DFT results

formula & space group & case & method & remark & calculated bandgap energy [eV] & experimental value \\
\hline
ordered Al$_{0.25}$In$_{0.75}$Sb$_{0.5}$As$_{0.5}$ & Cmm2 & - & LDA & - & 0.00 & - \\
Ag2InAlSe4 & I-4 & - & HSE06@PBE & - & 1.47 & - \\
MnP-type PtGe & - & - & PBEsol & - & 0.00 & band gap = 0 eV (a metal, no gap) \\
ZrTe$_{2}$ & - & 2D sheet & HSE06 & doubtful: the k-points may have missed a band edge, or a crossing of bands & 0.17 & - \\
(001)-oriented PtFeSi$_{2}$ surface & P2$_{1}$ & 9.3 Å film & PBE & doubtful & 0.00 & - \\
(110)-oriented tetragonal InAgS$_{2}$ surface & - & 6.3 Å film & HSE06@PBE & - & 2.46 & bulk InAgS2 (tetragonal chalcopyrite, I-42d): band gap = 1.87 eV \\
(11$\bar{2}$0)-oriented ordered AlAs$_{0.5}$Sb$_{0.5}$ surface & P3m1 & 8.4 Å film & HSE06 & - & 2.00 & - \\
Cd2ZnTe3 & C2 & - & r2SCAN & - & 1.31 & - \\
BiLi$_{9}$Sb$_{2}$ & Immm & - & HSE03 & - & 0.97 & - \\
(110)-oriented rock-salt LaTe surface & Fm$\bar{3}$m & 9.0 Å film & rVV10 & - & 0.00 & bulk LaTe (NaCl type, Fm-3m): band gap = 0 eV (a metal, no gap) \\
(0001)-oriented Al$_{2}$Mg surface & P$\bar{3}$m1 & 21.5 Å film & rSCAN & - & 0.00 & - \\
CoCuSi2 & Pmn21 & (010) surface, 15.6 Å film & LDA & - & 0.00 & - \\
Ta$_{2}$NaO$_{6}$ & Fd$\bar{3}$m & - & PBEsol & - & 0.00 & - \\
(11$\bar{2}$0)-oriented SbAs surface & R3m & 6.1 Å film & PBE & - & 0.20 & bulk SbAs (R3m): band gap = 0 eV (metallic, no gap) \\
MnP-type CrP & - & - & r2SCAN & - & 0.00 & - \\
SnSi3O8 & C2 & - & r2SCAN & - & 4.27 & - \\
Cu & Fm-3m & (111) surface, 6.3 Å film & LDA & - & 0.00 & bulk Cu (Fm-3m): band gap = 0 eV (a metal, no gap) \\
Ga$_{8}$P$_{5}$N$_{3}$ & I4/mmm & - & PBE & - & 0.00 & - \\
Ga$_{6}$TeSe$_{5}$ & - & 2D sheet & HSE06+D3(BJ) & - & 2.54 & - \\
3R-WS$_{2}$ & R3m & - & LDA & - & 0.86 & optical gap = 2.07 eV (3R) \\
(0001)-oriented AlGaO$_{3}$ surface & R$\bar{3}$ & 13.4 Å film & PBE0@PBE & - & 6.06 & AlGaO3 (alloy, R-3c): band gap = 6.45 eV (film, XPS energy-loss onset) \\
(11$\bar{2}$0)-oriented In$_{3}$P$_{2}$As surface & P3m1 & 4.2 Å film & HSE06@PBE & - & 2.28 & - \\
CaSi$_{2}$ & - & thin (11$\bar{2}$0)-oriented layer, about 8 Å thick, with Cd for the outermost Ca & PBE & - & 0.00 & - \\
ordered Mg$_{0.5}$Zn$_{0.5}$O & Cmmm & - & LDA & - & 1.97 & Mg0.5Zn0.5O (alloy, P63mc): band gap = 4.5 eV (film) \\
ordered Cs$_{0.5}$Rb$_{0.5}$H & R$\bar{3}$m & - & PBE+D4 & - & 2.41 & - \\
MnPSe$_{3}$ & R$\bar{3}$ & 2D sheet, 1 layer & LDA & not the ground state & 0.00 & bulk MnPSe3 (R-3): band gap = 2.5 eV \\
InGaS3 & R32 & - & GW (G₀W₀@PBE) & - & 1.12 & InGaS3 (P61): band gap = 2.73 eV (imaging spectroscopic ellipsometry) \\
(110)-oriented thortveitite-type Cd$_{2}$As$_{2}$O$_{7}$ surface & - & 10.9 Å film & HSE06@PBE & - & 3.64 & - \\
BiSbSeTe2 & R3m & - & PBE+D3(BJ) & doubtful: the gap is so narrow that the bands may be crossed or inverted & 0.14 & - \\
(110)-oriented zinc-blende BP surface & F$\bar{4}$3m & 19.2 Å film & HSE06 & - & 1.12 & bulk BP (zinc blende, F-43m): band gap = 2.0 eV \\
GaS & P$\bar{6}$m2 & 2D sheet, 2 layers & LDA & - & 1.95 & GaS (beta-GaS, hexagonal layered, P63/mmc): band gap = 2.44 eV (few layers, 10.3 nm, spectroscopic imaging ellipsometry) \\
(010)-oriented GaCuSeTe surface & Cc & 12.3 Å film & PBE & - & 0.88 & GaCuSeTe (I-42d): band gap = 1.4 eV (film, optical transmittance and reflectance) \\